Calculated properties

Ta3Cr2C (P4132); DFT (PBE); net magnetic moment: 0.00 μB per atom
CsCl-type CsBr; WC; shear modulus (Hill average): 10.64 GPa; Young's modulus (Hill average): 26.47 GPa; elastic constant C11: 34.31 GPa; elastic constant C12: 8.63 GPa; elastic constant C44: 9.39 GPa [measured: shear modulus 8.8 GPa (cubic, 293 K, polycrystal average from single-crystal data), Young's modulus 22.4 GPa (polycrystal, 293 K, Hill average computed from single-crystal elastic constants), C11 30 GPa (300 K), C12 8.07 GPa (CsCl type, single crystal, 298 K, adiabatic), C44 7.49 GPa (cubic, single crystal, 298 K)]
Ga2PAs (P-4m2); DFT (PBE); lattice constant a: 3.978 Å; lattice constant c: 11.24 Å; density: 4.580 g/cm³; mean distance to the nearest neighbour: 2.428 Å; shortest distance from As to its first shell of neighbours: 2.466 Å; longest distance from As to its first shell of neighbours: 2.467 Å
FeCo7 (Fmmm); MACE-MPA-0 (machine-learned potential); volume: 11.1 Å³ per atom
CsFeS2 (Immm), +1.5% uniaxial strain along [010]; PBE0; computed smallest direct gap: 3.615 eV; largest spin moment on one atom: 3.575 μB
HfTa2C3 (C2/m); optB88-vdW (remark: doubtful: it includes the strain energy of another functional's geometry); energy relative to the P2/m order: -8.426 meV/atom
L12 TaRh3 (Pm-3m); DFT (PBEsol); volume: 14.2 Å³ per atom [measured: volume 14.38 Å³/atom (diffraction)]
LiLaRu2O6 (P4/mmm), pressure: 10 GPa; DFT (PBE) (remark: doubtful); net magnetic moment: 0.08 μB per atom
BiAlO3 (R3m), using the BiScO3 cell parameters; DFT (PBEsol); mean distance to the nearest neighbour: 1.933 Å; mean distance from the Al site to its 6 nearest neighbours: 2.123 Å
GeSiS4 (I-4); DFT (PBE); lowest optical phonon at the zone centre (negative if imaginary): 99.52 cm⁻¹; mean electronic relative permittivity: 5.478; long-wavelength refractive index (mean over directions): 2.341; birefringence (extraordinary less ordinary index): 0.062
InGa2N3 (C222); PBE+rVV10L; computed smallest direct gap: 0.709 eV
Ge5SiN8 (Pm); DFT (PBEsol); mean electron effective mass: 0.29 electron masses
Cs2FI (P4/mbm); vdW-DF-C09; volume: 37.4 Å³ per atom
SnGe3Si2N8 (Pm); PET-OMAD-S (machine-learned potential); lowest optical phonon at the zone centre (negative if imaginary): 93.36 cm⁻¹
SnGe (C2/m), +1.5% biaxial strain parallel to (010); DFT (PBE); density of states within about 0.2 eV of the Fermi level: 0.477 states/eV per atom; energy relative to the unstrained cell: 3.984 meV/atom; mean in-plane stress, positive in tension: 1.760 GPa
HfZrO4 (I-4m2); DFT (r2SCAN); volume: 14.2 Å³ per atom
CdGe2Br6 (P-3m1); GLLB-SC; computed smallest direct gap: 3.718 eV
Pb3Hg2Te5 (C2/m), biaxially strained by +2.4% in the (100) plane, cell otherwise fixed; DFT (PBEsol); density of states within about 0.2 eV of the Fermi level: 0.308 states/eV per atom; energy relative to the unstrained cell: 10.76 meV/atom; mean in-plane stress, positive in tension: 2.227 GPa
V6GaSi (Pm-3); DFT (PBEsol); density of states within about 0.2 eV of the Fermi level: 1.619 states/eV per atom
Be3Mg (P-6m2); DFT (PBEsol); density of states within about 0.2 eV of the Fermi level: 0.145 states/eV per atom
damiaoite (PtIn2), +1% biaxial strain parallel to (001); DFT (r2SCAN) (remark: without LO-TO splitting); highest zone-center phonon frequency: 140 cm⁻¹
CdSnS3, sheet, +1.5% biaxial strain in its plane; PBE+D3 (remark: doubtful); work function: 6.53 eV
CGeSi14 (P-42m); AM05; formation energy: 0.08 eV per atom
Fe (Im-3m); DFT (PBEsol); density of states within about 0.2 eV of the Fermi level: 0.948 states/eV per atom; mean Fermi velocity: 4.158 10⁵ m/s; spin polarisation near the Fermi level: 45.09 %; shear modulus (Hill average): 98.97 GPa; Young's modulus (Hill average): 257.8 GPa; elastic constant C11: 313.6 GPa [measured: shear modulus 83 GPa (298 K), Young's modulus 211 GPa (bcc), C11 237 GPa (α, single crystal)]
WMoO4 (Cmmm); PET-OMAD-S (machine-learned potential) (remark: without LO-TO splitting); highest zone-center phonon frequency: 757 cm⁻¹
NbTi3Si2Ge2 (Pmmm), +1.5% axial strain in the [010] direction; DFT (PBEsol); lattice constant a: 3.603 Å; lattice constant b: 4.552 Å; lattice constant c: 7.481 Å; density: 5.928 g/cm³; mean distance to the nearest neighbour: 2.589 Å; shortest distance from Si to its first shell of neighbours: 2.595 Å
SnO2 (P3221); DFT (PBE); density: 4.520 g/cm³; mean distance to the nearest neighbour: 1.968 Å; lattice constant a: 5.482 Å; lattice constant c: 6.383 Å; shortest distance from Sn to another atom: 1.968 Å [measured: SnO2 (tetragonal, P42/mnm): density 6.85 g/cm³ (298 K)]
CsPbI2Br perovskite (P4/mmm); MACE-MPA-0 (machine-learned potential); formation energy: -1.26 eV per atom
MgNiPCl (I-4m2); DFT (PBE); lattice constant a: 4.849 Å; lattice constant c: 12.19 Å; density: 3.463 g/cm³; mean distance to the nearest neighbour: 2.427 Å
rutile (TiO2), +3% axial strain in the [110] direction; DFT (PBEsol); lattice constant a: 4.671 Å; lattice constant c: 2.914 Å; density: 4.173 g/cm³; mean distance to the nearest neighbour: 1.943 Å; shortest distance from Ti to its first shell of neighbours: 1.932 Å; longest distance from Ti to its first shell of neighbours: 2.044 Å [measured: unstrained TiO2 (P42/mnm): a = 4.59, c = 2.96 Å (powder, X-ray diffraction); unstrained TiO2 (rutile, P42/mnm): density 4.2 g/cm³ (specific gravity)]
BaAl2B2O7 (R32); revPBE+D3; mean electron effective mass: 0.56 electron masses
ZrW4N5 (I4/m); DFT (PBEsol); volume: 10.5 Å³ per atom